First-principles data

| crystal | symmetry | case | method | result | measured |
|---|---|---|---|---|---|
| NbPdSi | Pnma, orthorhombic | - | r²SCAN | mean atomic volume 15.1 Å3/atom | - |
| hilgardite-1A (Ca2H2B5O10Cl) | P1 | neutral O vacancy (site 2 of 10), 40-atom cell | LAK | calculated widest DOS gap near the Fermi level E_F 4.222 eV; calculated electronic gap between occupied and empty levels 4.222 eV | - |
| (100) Au2GaLa2 surface | P4/mbm, tetragonal | thickness t = 11.8 Å | GGA-PBEsol | electronic density of states near the Fermi level (within about 0.2 eV) 0.867 states/eV per atom | - |
| In3Mg12Pd | P4/mmm, tetragonal | Pd(In)^{0} center (site 2 of 2), supercell of 32 atoms | r²SCAN | electronic density of states near the Fermi level (within about 0.4 eV) 0.385 states/eV per atom | - |
| Ag5Ca2Zn5 | Pmmm, orthorhombic | V(Ca)^{0} center (next to 10 Ag and 8 Zn), supercell of 24 atoms | r²SCAN | average outward breathing displacement of the defect's nearest neighbours -0.006 Å; maximum host-atom displacement 0.091 Å | - |
| (001) Br3Rb2Tl surface | Immm, orthorhombic | thickness t = 7.2 Å | HSE | surface energy σ 0.20 J/m² | - |
| O7Sn2Sr3 | Cmcm, orthorhombic | Te(Sn) center, site fraction 1/4 | GGA-PBEsol | substitution energy 2.65 eV | - |
| AlNb5Sn2 | I4/mcm, tetragonal | - | PET-OMat-S (machine-learned potential) | second-order elastic constant C44 48.59 GPa; Hill-averaged Poisson ratio 0.314; polycrystalline P-wave velocity 5.384 km/s; S-wave velocity of the polycrystalline material 2.804 km/s; Debye temperature derived from elastic moduli 351.2 K | Debye temperature 340 K (tetragonal W5Si3-type, ceramic, calorimetric, low-temperature specific heat) |